We ran PBE+D3(BJ) on ordered ScI₁.₅Br₁.₅ (R3) and found that its lowest zone-center optical phonon frequency (negative if imaginary) is 47.27 cm^-1, its ε∞ (isotropic average) is 4.902, its static refractive index n(0) averaged over directions is 2.214 and its extraordinary minus ordinary refractive index is -0.261.

When Ga₃PAs₂ (Imm2) is calculated with PET-OMAD-S (machine-learned potential), the K0 is 69 GPa.

When Fe₂B (I4/mcm) is calculated with PBE (remark: doubtful), the mean atomic volume is 9.1 Å^3/atom. When it is measured, the volume is 9.24 Å³/atom (diffraction).

We ran PBEsol on In₄Sb₃Bi (Cm) and found that its density ρ is 6.053 g/cc, its mean nearest-neighbor separation is 2.832 Å, its length of lattice vector a is 15.25 Å, its unit-cell edge length b is 9.264 Å, its lattice parameter c is 11.07 Å and its ∠(a, c) of the conventional cell is 133.5 degrees.

When alarsite (AlAsO₄) is calculated with PBEsol, the mean atomic volume is 13.9 Å^3/atom. Measurements on it find a volume of 13.63 Å³/atom (293 K, diffraction).

When B₃NP₂ (P3m1) (uniaxial [112̄0] strain of -0.75%) is calculated with GFN1-xTB (tight binding), the calculated smallest valence-to-conduction band gap at the same k-point is 0.347 eV.

When AgIn (Pm-3m) is calculated with PET-OMat-S (machine-learned potential), the ΔEf is 0.04 eV/atom.

When InP (biaxially strained by +2% in the (001) plane) is calculated with PBE+D3(BJ) (remark: without LO-TO splitting), the ω_max(Γ) is 293 cm^-1. Measurements on unstrained InP (zinc blende (B3), F-43m) find a highest zone-centre phonon of 306.9 cm⁻¹ (confocal micro-Raman).

We ran PET-OMat-S (machine-learned potential) on Li₂AgBi (Fm3̄m) and found that its mean atomic volume is 19.2 Å^3/atom. Measurements on Li2AgBi (F-43m) find a volume of 19.10 Å³/atom (diffraction).

When Sn₅SbAs₆ (Cm) (biaxially strained by +1% in the (100) plane) is calculated with PBE, the mean atomic volume is 26.5 Å^3/atom.

We ran PBE+D3(BJ) on ordered AlP₀.₂₅As₀.₅Sb₀.₂₅ (Cm) and found that its calculated bandgap is 0.90 eV.

When Hf2SnO6 (P-3m1) is calculated with SCAN, the reciprocal of the direction-averaged inverse hole effective mass is 0.962 m₀.

We ran r2SCAN on half-Heusler MgCuBi (F-43m) and found that its mean atomic volume is 21.4 Å^3/atom.

When zincblende PbSe is calculated with LDA (remark: doubtful: the gap is so narrow that the bands may be crossed or inverted), the calculated bandgap is 0.11 eV. Measurements on PbSe (rocksalt, Fm-3m) find a band gap of 0.26 eV (direct).

When ZrSSe (P3m1) is calculated with LDA, the second-order elastic constant C33 is 48.67 GPa and the second-order elastic constant C44 is 13.26 GPa.

We ran MS2 on simple cubic Sn (initial space group R3̄m) and found that its near-Fermi-level density of states (DOS, window half-width ≈ 0.4 eV) is 0.574 states/eV per atom.